* wurtzite CdS, (11-20) surface plane, 10.3 Å film: r²SCAN ionization energy 6.32 eV; vs experiment: CdS (P63mc): ionisation energy = 7.26 eV (photoemission)